Calculated properties

GaBSb₂ (P4̄m2, no. 115); LDA; computed band gap: 0.00 eV
B₂AsN (P4̄m2, no. 115); PBE+SOC (remark: doubtful: the gap is so narrow that the bands may be crossed or inverted); computed band gap: 0.03 eV
ScGaN₂ (P3m1, no. 156); HSE06; computed band gap: 3.48 eV
AlBN₂ (P3m1, no. 156); PBE+D4; computed band gap: 4.31 eV
ZnS (F-43m), on the lattice of ZnSe; PBE+SOC; computed band gap: 1.37 eV; vs expt.: unstrained ZnS (sphalerite, F-43m): band gap = 3.6 eV (at Γ)
B2AsSb (R3m), -0.75% uniaxial strain along [0001]; PBEsol; computed band gap: 0.63 eV
zinc blende aluminium phosphide (F4̄3m, no. 216), -3% isotropic strain within the (001) plane; HSE06; computed band gap: 2.03 eV; vs expt.: unstrained AlP (F-43m): band gap = 2.5 eV (0 K)
MgPbSe₂ (P4/mmm, no. 123); r2SCAN; computed band gap: 0.00 eV
hexagonal InGaO₃ (P6₃/mmc, no. 194), uniaxial strain ∥ [0001]: -1.6%; HSE06@PBE; computed band gap: 3.17 eV; vs expt.: unstrained InGaO3 (β-Ga2O3 type, C2/m): band gap = 3.3 eV (approximate)
MgHgS₂ (P4̄m2, no. 115), +2% isotropic strain within the (001) plane; HSE06@PBE; computed band gap: 2.12 eV
AlB2-type yttrium diboride, at 8 GPa; r2SCAN; computed band gap: 0.00 eV; vs expt.: YB2 (P6/mmm) at ambient pressure: band gap = 0 eV (metallic, no gap)
TaWSi₄ (Cmmm, no. 65); LDA; computed band gap: 0.00 eV
greenockite (cadmium(II) sulfide); PBEsol; computed band gap: 1.09 eV; vs expt.: band gap = 2.42 eV
scheelite-type strontium molybdate; r2SCAN; computed band gap: 4.05 eV
zinc blende cadmium selenide, +1.6% isotropic strain within the (001) plane; GW (G0W0 from PBE); computed band gap: 1.16 eV; vs expt.: unstrained CdSe (zincblende, F-43m): band gap = 1.7 eV (300 K)
YPt₂Sn (Fm3̄m, no. 225); optB88-vdW; computed band gap: 0.00 eV
antifluorite potassium selenide; HSE06@PBE; computed band gap: 3.02 eV
KF (Fm-3m), at 10 GPa; PBE; computed band gap: 7.11 eV; vs expt.: KF (rock-salt, Fm-3m) at ambient pressure: band gap = 11.0 eV (approximate)
B1 lead(II) telluride; LDA; computed band gap: 0.56 eV; vs expt.: band gap = 0.3 eV (298 K)
CsAu (cesium auride) (Pm3̄m, no. 221), at 3 GPa; PBE0; computed band gap: 1.54 eV; vs expt.: CsAu (Pm-3m) at ambient pressure: band gap = 2.5 eV
cubic lithium sulphide; GW (G0W0 from PBE); computed band gap: 5.00 eV
wurtzite ZnO (P63mc), +2% uniaxial strain along [0001], other dimensions held; HSE06@PBE; computed band gap: 2.49 eV; vs expt.: unstrained ZnO (P63mc): band gap = 3.3 eV (298 K)
zinc blende silicon carbide; GW (G0W0 from PBE); computed band gap: 2.22 eV; vs expt.: band gap = 2.36 eV (3C, 300 K)
wurtzite AlN (P63mc); GW (G0W0 from PBE); computed band gap: 5.77 eV; vs expt.: band gap = 6.2 eV (2H, 300 K)
BaZn (Pm3̄m, no. 221), using the BaHg cell parameters; PBE; computed band gap: 0.00 eV
A15 V₃Au; PBEsol; computed band gap: 0.00 eV; vs expt.: band gap = 0 eV (A15, a metal, no gap)
Heusler VFe₂Al; PBEsol; computed band gap: 0.00 eV
SnGe4C (I-4m2); PBEsol; computed band gap: 0.00 eV
Al₄P₃As (R3m, no. 160); PBEsol; computed band gap: 1.19 eV
CaO (calcia), +3.6% isotropic strain within the (001) plane; GW (G0W0 from LDA); computed band gap: 5.98 eV; vs expt.: unstrained CaO (Fm-3m): band gap = 7.0 eV
ScAuC (P63mc); HSE06; computed band gap: 0.52 eV
HfSiC₂ (P3m1, no. 156); HSE06@PBE; computed band gap: 1.94 eV